DFT results

Within PBEsol, the (100) surface of Pd2GeSi [Pmn2_1, No. 31] (thickness t = 3.5 Å) is found to have a mean distance to the nearest neighbour of 2.329 Å, a distance between the film's outermost nuclei of 2.429 Å and a shortest distance between two atoms of 2.270 Å.
Within r²SCAN+D3(BJ), a neutral H interstitial in zinc-blende GaAs [F-43m] (32-atom cell, Ga-rich) (remark: doubtful: it includes the strain energy of another functional's geometry) is found to have a defect formation energy of 2.1 eV.
The (100) surface of AuCuSn8 [C222, No. 21] (thickness t = 6.4 Å) was studied in r2SCAN, where its work function equals 4.2 eV.
A sheet of BiSbSeTe2 was studied in LDA (remark: doubtful), where its electron affinity equals 4.8 eV.
An iodine-on-tellurium substitution (site 1 of 4) in BiSb3Se2Te4 [Cm, No. 8] (site fraction 1/12) was studied in PET-OMAD-S (machine-learned potential) (remark: doubtful: it includes the strain energy of another functional's geometry), where its substitution energy equals -0.2 eV.
The (100) surface of sodium iron arsenide [P4/nmm, No. 129] (thickness t = 7.7 Å) was studied in LDA (remark: doubtful), where its work function equals 3.4 eV. When NaFeAs (P4/nmm) is measured, the work function is 2.45 eV (on the (001) face, by laser photoemission, on a cleaved crystal).
A neutral vacancy on the aluminum sublattice in Mo6PtAl [Pm-3, No. 200] (32-atom supercell) was studied in PBE, where its mean outward shift of the defect site's first shell of neighbours equals -0.035 Å and its largest shift of a host atom equals 0.035 Å.
Within PBE, the (010) surface of molybdenum diphosphide [Cmc2_1, No. 36] (thickness t = 11.1 Å) is found to have a density of states within about 0.2 eV of the Fermi level of 0.254 states/eV per atom.
NaTl [Fd-3m] was studied in PBEsol, where its energy of formation equals -0.1 eV per atom. As measured, it has a formation enthalpy of -9 kcal/mol (298 K).
The (11-20) surface of InGaAs2 [P3m1, No. 156] (thickness t = 4.1 Å) was studied in r2SCAN, where its electron affinity equals 3.6 eV.
Within AM05, a two-dimensional crystal of dibismuth tritelluride [R-3m, No. 166] (1L nanosheet) is found to have an electron affinity of 4.2 eV. Measurements on Bi2Te3 (R-3m) find an electron affinity of 5.2 eV.
Within PET-OMat-S (machine-learned potential), NaCl-type yttrium monobismuthide is found to have a volume of 32 Å³ per atom.
A magnesium-on-potassium substitution in K2TaNbO6 [Fm-3m, No. 225] (site fraction 1/6) was studied in PBE, where its computed gap between filled and empty levels equals 0.000 eV.
Ca2SnP2Cl2 [Pm, No. 6] was studied in PET-OMat-S (machine-learned potential), where its bulk modulus equals 32 GPa.
Within PBE, Pd substituting for Li (site 2 of 2) in Li2TaNbO6 [R3] (1 in 8) is found to have a net spin moment of the cell of 1 μB and a largest spin moment on one atom of 0.708 μB.
Zr2MoWTe16 [I422, No. 97] was studied in SCAN (remark: doubtful: it includes the strain energy of another functional's geometry), where its energy of formation equals -0.3 eV per atom.
Within PBE0@PBE, Cs3BrI2 [Cmmm] is found to have a computed band gap of 5.7 eV.
Within HSEsol, the (111) surface of diamond-cubic Ge [Fd-3m] (16.6 Å film, hydrogen-capped) is found to have an ionization potential of 4.8 eV.
Within PBEsol, a neutral vacancy on the oxygen sublattice in KO3Cl phase II (vs. pure elements, 45 atoms/cell) is found to have a defect formation energy of 1.2 eV.
Within PET-OMat-S (machine-learned potential), Sc4AlInN6 [C2, No. 5] is found to have a volume of 11 Å³ per atom.
Within PBE+D3(BJ), SnPbI4 [P2/m, No. 10] is found to have a density of 5.626 g/cm³, a mean distance to the nearest neighbour of 3.199 Å, a mean distance from Pb to its 6 nearest neighbours of 3.235 Å and a mean distance from Sn to its 6 nearest neighbours of 3.192 Å.
A copper-on-gallium substitution in Li3Ga2 [R-3m, No. 166] (site fraction 1/14) was studied in PBEsol, where its substitution energy equals 0.5 eV.
Within PET-MAD-S 1.6+D3(BJ) (machine-learned potential), W2MoGe6 [C222, No. 21] is found to have a volume of 15 Å³ per atom.
Within PBE0@PBE, a sheet of WMoSe2Te2 [Pm] (3 layers) is found to have a computed band gap of 2.1 eV.
wurtzite InSb [P63mc] was studied in r2SCAN, where its energy of formation equals -0.2 eV per atom. In the lab, InSb (F-43m) shows a formation enthalpy of -7.44 kcal/mol (298 K).
Al3GaPAs2Sb [Cm, No. 8] was studied in MACE-MPA-0 (machine-learned potential), where its energy of formation equals -0.4 eV per atom.
A two-dimensional crystal of SnSSe was studied in HSE06 (remark: doubtful), where its electron affinity equals 4.9 eV.
A boron-on-tin substitution in rutile tin(IV) oxide [P4_2/mnm, No. 136] (site fraction 1/8) was studied in PBEsol, where its computed widest gap near the Fermi level equals 1.269 eV and its computed gap between filled and empty levels equals 0.000 eV. In the lab, undoped SnO2 (P42/mnm) shows a band gap of 3.6 eV (300 K, optical).
Within RPBE, a phosphorus substitutional (site 1 of 2) in graphite (carbon) [P6_3/mmc, No. 194] (site fraction 1/36) (remark: doubtful: it includes the strain energy of another functional's geometry) is found to have a substitution energy of 3.2 eV.
Ga substituting for Si (site 5 of 5) in Si5C3Ge2 [Cm] (10% Ga) was studied in optB88-vdW, where its density of states within about 0.4 eV of the Fermi level equals 0.115 states/eV per atom.
Within PBE+U, ZnCdS2 [P-4m2, No. 115] is found to have a volume of 23 Å³ per atom.
Within revPBE, a (010)-cut slab of NbWMo (thickness ≈ 9 Å, indices referred to the ordered cell, Co substituted for the outermost Mo) is found to have a density of states within about 0.2 eV of the Fermi level of 1.010 states/eV per atom, a spin polarisation near the Fermi level of -1.24 % and a largest spin moment on one atom of 1.020 μB.